{"formula": "Cs2AuBr", "sg": "R3m", "case": "at the lattice parameters of Cs2AuI", "xc": "RS-DDH", "calculated smallest direct gap [eV]": 4.796}
{"formula": "Ag2HgGeSe3Te", "sg": "Cm", "xc": "HSE06", "calculated smallest direct gap [eV]": 0.465, "hole mass (harmonic mean over directions) [m_e]": 0.174}
{"formula": "KNa2LaI6", "sg": "R3", "case": "+0.5% biaxial strain in the (0001) plane", "xc": "TASK", "calculated smallest direct gap [eV]": 4.049}
{"formula": "zinc-blende ZnSe", "sg": "F-43m", "case": "+4.5% uniaxial strain along [110]", "xc": "TASK", "calculated smallest direct gap [eV]": 2.652, "expt.": "unstrained ZnSe (zincblende, F-43m): band gap 2.7 eV (298 K)"}
{"formula": "cinnabar-type HgTe", "case": "(11-20) biaxial strain, ε = +1%", "xc": "AM05", "calculated smallest direct gap [eV]": 0.590, "expt.": "unstrained HgTe (F-43m): band gap 0 eV (a semimetal, at an unstated temperature)"}
{"formula": "Sc2YGaN4", "sg": "R3m", "case": "at the lattice parameters of Sc2InGaN4", "xc": "HSE06", "calculated smallest direct gap [eV]": 2.438}
{"formula": "Na2NiSnTe4", "sg": "I-4", "xc": "HSE06", "calculated smallest direct gap [eV]": 0.814, "hole mass (harmonic mean over directions) [m_e]": 0.715}
{"formula": "Cs2AuCl", "sg": "P4/mmm", "xc": "DD-RSH-CAM", "calculated smallest direct gap [eV]": 3.877}
{"formula": "Na2Ag2SeTe", "sg": "P-6m2", "xc": "HSE06", "calculated smallest direct gap [eV]": 0.512, "hole mass (harmonic mean over directions) [m_e]": 0.173}
{"formula": "Ca2SnF8", "sg": "C2/m", "case": "+2.25% shear deformation between [010] and [001]", "xc": "DD-RSH-CAM", "calculated smallest direct gap [eV]": 11.41}
{"formula": "Rb2KTlI4", "sg": "P2/m", "xc": "HSE06", "calculated smallest direct gap [eV]": 4.306}
{"formula": "Na3NbSe4", "sg": "I-43m", "xc": "r2SCAN-L", "calculated smallest direct gap [eV]": 1.430}
{"formula": "ordered PbSe0.25Te0.75", "sg": "R-3m", "xc": "LC-ωPBE", "calculated smallest direct gap [eV]": 4.775}
{"formula": "HgZn3Se2Te2", "sg": "R3m", "xc": "r2SCAN+rVV10", "remark": "doubtful: the gap is so narrow that the bands may be crossed or inverted", "calculated smallest direct gap [eV]": 0.032}
{"formula": "rhombohedral KNbO3", "sg": "R3m", "case": "(0001) biaxial strain, ε = +2%", "xc": "r2SCAN", "calculated smallest direct gap [eV]": 3.839}
{"formula": "tetragonal YOF", "sg": "P4/nmm", "case": "+1.5% shear strain between [110] and [001]", "xc": "PBEsol", "calculated smallest direct gap [eV]": 5.290, "expt.": "unstrained YOF (R-3m): band gap 7.2 eV (powder)"}
{"formula": "Sc4YN5", "sg": "Immm", "xc": "r2SCAN", "calculated smallest direct gap [eV]": 0.902}
{"formula": "LaLuSe3", "sg": "Pnma", "xc": "optB88-vdW", "calculated smallest direct gap [eV]": 1.767}
{"formula": "ScPO4", "sg": "Cmmm", "xc": "QSGW", "calculated smallest direct gap [eV]": 4.638}
{"formula": "TiGe3C4", "sg": "P3m1", "xc": "LMBJ", "calculated smallest direct gap [eV]": 2.049}
{"formula": "K3SbTe3", "sg": "R3m", "xc": "LDA", "calculated smallest direct gap [eV]": 0.801}
{"formula": "rutile TiO2", "case": "+1.8% shear deformation between [110] and [001]", "xc": "GFN1-xTB (tight binding)", "calculated smallest direct gap [eV]": 1.487, "expt.": "unstrained TiO2 (rutile, P42/mnm): smallest direct gap 3.2 eV"}
{"formula": "Bi2ScAlO6", "sg": "R3", "case": "(0001) biaxial strain, ε = -0.75%", "xc": "N12", "calculated smallest direct gap [eV]": 3.176}
{"formula": "Cs2NaLiZn2O4", "sg": "Cm", "xc": "PBE0-1/3+SOC", "calculated smallest direct gap [eV]": 4.996}
{"formula": "CsLiZnTe2", "sg": "I-4m2", "xc": "LDA", "calculated smallest direct gap [eV]": 1.332}
{"formula": "In2GaAl2Sb5", "sg": "R3m", "xc": "HSE06", "calculated smallest direct gap [eV]": 0.548}
{"formula": "SnBiO2Cl", "sg": "I4mm", "case": "on the lattice of SnBiO2Br", "xc": "HSE06", "calculated smallest direct gap [eV]": 2.693}
{"formula": "Pb2SeBr2", "sg": "R-3m", "xc": "HISS", "calculated smallest direct gap [eV]": 2.192}
{"formula": "InSbTe3", "sg": "R3m", "case": "+3% shear strain between [1-100] and [0001]", "xc": "r2SCAN+D4", "remark": "doubtful: the gap is so narrow that the bands may be crossed or inverted", "calculated smallest direct gap [eV]": 0.791}
{"formula": "chalcopyrite ZnGeP2", "sg": "I-42d", "xc": "PBE0", "calculated smallest direct gap [eV]": 2.734, "expt.": "smallest direct gap 2.37 eV (chalcopyrite, 298 K)"}
{"formula": "CaC2-type BaO2", "case": "ε_[110] = -1.5%, uniaxial", "xc": "SCAN0", "calculated smallest direct gap [eV]": 4.838}
{"formula": "SnS2", "sg": "Fd-3m", "case": "+3.6% shear deformation between [001] and [110]", "xc": "PBEsol+D3", "calculated smallest direct gap [eV]": 1.097, "expt.": "unstrained SnS2 (CdI2 type (C6), P-3m1): smallest direct gap 2.88 eV (direct transition, optical absorption)"}